Compound  Space group  Case  Method  Remark  Result  expt.
Na2SiO3  Cmc21  +1.2% biaxial strain in the (010) plane  DFT (PBEsol)  -  a-axis lattice constant 10.68 Å; b-axis length 6.038 Å; c lattice constant 4.877 Å; calculated density 2.579 g/cm³; mean nearest-neighbour distance 1.855 Å; minimum distance from Si to its nearest neighbors 1.614 Å  Na2SiO3 (Cmc21): a = 10.43, b = 6.02, c = 4.81 Å (diffraction, on the paper's own axes); unstrained Na2SiO3 (Cmc21): density = 2.61 g/cm³ (298 K)
rhombohedral GaAl₆N₇  R3m  +1.5% biaxial strain in the (0001) plane  DFT (LDA)  -  mh* (harmonic average over directions) 0.822 mₑ  -
trigonal GeSi₃  P3m1  at 1 GPa  DFT (PBEsol)  -  mean atomic volume 20.5 Å3/atom  -
cubic NiPdRh₄S₈  F-43m  +2.4% biaxial strain in the (001) plane  DFT (PBE)  -  calculated density 5.710 g/cm³; mean nearest-neighbour distance 2.324 Å; minimum distance from Rh to its nearest neighbors 2.372 Å; longest center-to-vertex distance in the Rh coordination polyhedron 2.418 Å; strain component in the direction normal to (001) -3.151 %  -
rhombohedral GeScGaTe₄  R3m  on the lattice of GeScSbTe4  PW91  -  density of states N(E) averaged over approximately EF ± 0.2 eV 0.449 states/eV per atom  -
trigonal NbMoN₂  P-3m1  +1% biaxial strain in the (11-20) plane  DFT (PBEsol)  -  density of states N(E) averaged over approximately EF ± 0.2 eV 0.405 states/eV per atom; E_strain 4.547 meV/atom; average in-plane stress (tensile positive) 7.122 GPa  -
BaFCl  F-43m  on the lattice of SrFCl  DFT (LDA)  without LO-TO splitting  highest optical phonon frequency at Γ 288 1/cm  -
orthorhombic HfSnO₄  Cmmm  -1.2% uniaxial strain along [100]  DFT (PBEsol)  without LO-TO splitting  highest optical phonon frequency at Γ 773 1/cm  -
cubic perovskite PbTiO₃  -  at 4 GPa  PBE0  -  theoretical energy gap 3.37 eV  -
CdBiSbTe₄  -  2D form  rSCAN  doubtful  electron effective mass m* 0.10 mₑ  -
tetragonal PbSrTi₂O₆  P4mm  -  LAK  doubtful: it includes the strain energy of another functional's geometry  E_f -3.07 eV/atom  -
monoclinic Ti₆CN₅  C2/m  -  WC  -  density of states N(E) averaged over approximately EF ± 0.4 eV 0.389 states/eV per atom  -
orthorhombic TiNiSi₂  Pmn2₁  -  DFT (PBEsol)  doubtful: it includes the strain energy of another functional's geometry  E_f -0.62 eV/atom  -
rhombohedral CuAuTe₂  R-3m  -  DFT (PBE)  -  E_f 0.00 eV/atom  -
trigonal InGa₃Te₂Se₂  P3m1  -2% uniaxial strain along [0001]  PBE+D3(BJ)  without LO-TO splitting  highest optical phonon frequency at Γ 283 1/cm  -
monoclinic Pd₃Co₃Si₂Ge  Pm  +6.75% shear strain between [001] and [010]  DFT (PBEsol)  -  density of states N(E) averaged over approximately EF ± 0.2 eV 0.798 states/eV per atom; DOS spin polarization near EF -44.84 %; highest spin magnetic moment among all atomic sites 1.075 μB; E_strain 14.41 meV/atom; shear stress τ 5.221 GPa  -
orthorhombic BC₂N  Pmm2  +3% uniaxial strain along [010]  DFT (LDA)  -  mean atomic volume 5.9 Å3/atom  -
orthorhombic TiSiO₄  Cmmm  +1% biaxial strain in the (010) plane  DFT (PBE)  -  mh* (harmonic average over directions) 1.877 mₑ; E_strain 4.146 meV/atom; average in-plane stress (tensile positive) 6.921 GPa  -
trigonal InGaAs₂  P3m1  -  PET-OMAD-S (machine-learned potential)  -  mean atomic volume 25.5 Å3/atom  -
trigonal WMoSSe₃  P3m1  -  PBE+D3(BJ)  -  mean atomic volume 19.2 Å3/atom  -
monoclinic In₂AlAs₃  Pm  -1.2% uniaxial strain along [100]  DFT (PBE)  -  mh* (harmonic average over directions) 0.070 mₑ  -
rhombohedral InGaO₃  R-3  -  DFT (PBEsol)  -  mean atomic volume 11.4 Å3/atom  InGaO3 (P63/mmc): volume = 11.42 Å³/atom (diffraction)
rhombohedral AsSbSTe₂  R3m  at 3 GPa  PBE+D3(BJ)  -  lowest ω_opt(Γ) (< 0 if imaginary) 55.65 1/cm  -
monoclinic RuIrCu₄Al₆  P2/m  -  SevenNet-0 (machine-learned potential)  -  E_f -0.36 eV/atom  -